Computed values

ZnSiN2 in I-42d, copper incorporated on the zinc sublattice, site fraction 1/10
functional: SOGGA11
total spin magnetic moment of the cell: 1.001 μ_B
highest spin moment of any atom: 0.500 μ_B

Ti3Ni in Pm-3n, zinc incorporated on the nickel sublattice, site fraction 1/8
functional: r²SCAN
a-axis lattice constant: 4.932 Å
average distance from the impurity site to the 12 nearest atoms: 2.802 Å
lattice volume change on a per-atom basis: 0.928 %

Nb3WS8 in Cm, neutral B interstitial, 36-atom cell
functional: rVV10
max. displacement of host atoms: 0.156 Å

Cs2HOCl (010) surface in P21/m, film 9.3 angstroms in thickness
functional: r²SCAN
CBM depth below vacuum: 0.8 eV

Cr3C in Pnma
functional: r²SCAN
atomic volume: 10 A^3/atom

Co5Ni2 (001) surface in C2/m, film 16.2 angstroms in thickness
functional: vdW-DF2
DOS near EF (about ±0.2 eV): 1.096 states/eV per atom
DOS spin polarization near EF: -71.08 %
highest spin moment of any atom: 1.895 μ_B

Ba3Pd2Ge4 in C2/m
functional: HSE06
remark: doubtful: it includes the strain energy of another functional's geometry
ΔEf: -0.7 eV per atom

Mg3Y2Cu in R-3m, calcium incorporated on the yttrium sublattice, site fraction 1/8
functional: PBEsol
substitution energy E_sub: 0.1 eV

BaGa2Si2 in Cmcm, (100) surface, 6.4 Å film
functional: PBEsol
calculated band-gap energy: 0.0 eV

RuIr4 (110) surface in I4/m, film 12.8 angstroms in thickness
functional: PBEsol
surface energy σ: 3.7 J m⁻²

stannite Cu2ZnSnS4, chromium incorporated on the zinc sublattice, site fraction 1/5
functional: mBEEF
remark: doubtful: it includes the strain energy of another functional's geometry
substitution energy E_sub: 0.6 eV

Cr5NiS8 (010) surface in P-1, film 10.3 angstroms in thickness
functional: PBEsol
remark: not the ground state; doubtful
surface energy σ: 1.2 J m⁻²

CuTa2O6 in Imm2, titanium incorporated on the tantalum sublattice, site fraction 1/8
functional: HSE06
a-axis lattice constant: 5.584 Å
unit-cell parameter b: 7.478 Å
length of lattice vector c: 5.208 Å
average distance from the impurity site to the 6 nearest atoms: 2.010 Å
lattice volume change on a per-atom basis: -0.005 %

Ta2CrS6 in P-31m
functional: HSE06+D3(BJ)
remark: doubtful: it includes the strain energy of another functional's geometry
ΔEf: -1.1 eV per atom

CrB-type NiB
functional: optPBE-vdW
atomic volume: 8 A^3/atom
experiment: volume = 8.02 Å³/atom (diffraction)

La3Cu2Zn7 (100) surface in C2/m, film 8.8 angstroms in thickness
functional: HSE06
work function: 3.1 eV

HfTa2Nb2 (10-10) surface in R-3m, film 10.9 angstroms in thickness
functional: r2SCAN+SOC
work function: 3.7 eV

BaZnO2 (100) surface in Pna21, film 6.3 angstroms in thickness
functional: HISS
remark: doubtful: it includes the strain energy of another functional's geometry
surface energy σ: 0.5 J m⁻²

LaCu2Al3 in P6/mmm, neutral vacancy on the lanthanum sublattice, calculated in a cell of 72 atoms
functional: r²SCAN
DOS near EF (about ±0.4 eV): 0.298 states/eV per atom

Cs2In2As2O in C2/m, (010) surface, 10.8 Å film
functional: r²SCAN
calculated band-gap energy: 1.1 eV

V7Rh (100) surface in I4/mmm, film 10.4 angstroms in thickness
functional: SevenNet-0 (machine-learned potential)
surface energy σ: 2.6 J m⁻²

Cs3IrO4 in I4/mmm, platinum incorporated on the iridium sublattice, site fraction 1/4
functional: optB88-vdW
total spin magnetic moment of the cell: 8.942 μ_B
highest spin moment of any atom: 1.014 μ_B

CaY2O4 in Cmcm
functional: r²SCAN
average electron effective mass: 0.80 mₑ

YAsTe in P4/nmm, neutral vacancy on the yttrium sublattice, calculated in a cell of 48 atoms
functional: PBEsol
remark: doubtful: the cells may differ in a second way, such as a distortion that only some of them made, so their differences needn't come from the stated change
DOS near EF (about ±0.4 eV): 0.385 states/eV per atom

HfWSi in Pnma, Al substituting for Si, 1 in 8
functional: PET-OMAD-S (machine-learned potential)
substitution energy E_sub: 1.4 eV

CaPtGa5 in P4/mmm, aluminum incorporated on the gallium sublattice (12-fold site), site fraction 1/20
functional: LDA
remark: doubtful: it includes the strain energy of another functional's geometry
substitution energy E_sub: 0.1 eV

fcc Fe in Fm-3m, substitutional cobalt, dopant: Co, 6.25%
functional: HSE06
DOS near EF (about ±0.4 eV): 0.568 states/eV per atom
DOS spin polarization near EF: -64.69 %
total spin magnetic moment of the cell: 47.5 μ_B
highest spin moment of any atom: 3.184 μ_B

ordered Ga0.375Al0.625Sb in R3m, neutral interstitial antimony, calculated in a cell of 48 atoms
functional: HSE06
calculated highest occupied to lowest unoccupied eigenvalue gap: 0.000 eV

NaIn2BiI6 in R3, neutral sodium-on-indium antisite defect (site 1 of 2), pure-element reservoirs, 30-atom supercell
functional: SevenNet-0 (machine-learned potential)
formation energy E_f: -1.5 eV

TiCo2B4 in Immm
functional: PBEsol
DOS near EF (about ±0.4 eV): 0.516 states/eV per atom

Ti3VO6 in Pm, zirconium incorporated on the titanium sublattice (site 2 of 3), site fraction 1/9
functional: r²SCAN
remark: doubtful
DOS near EF (about ±0.4 eV): 0.272 states/eV per atom
DOS spin polarization near EF: -30.10 %
total spin magnetic moment of the cell: 4.996 μ_B
highest spin moment of any atom: 2.054 μ_B

Nb3S in C2
functional: GFN1-xTB (tight binding)
DOS near EF (about ±0.4 eV): 2.356 states/eV per atom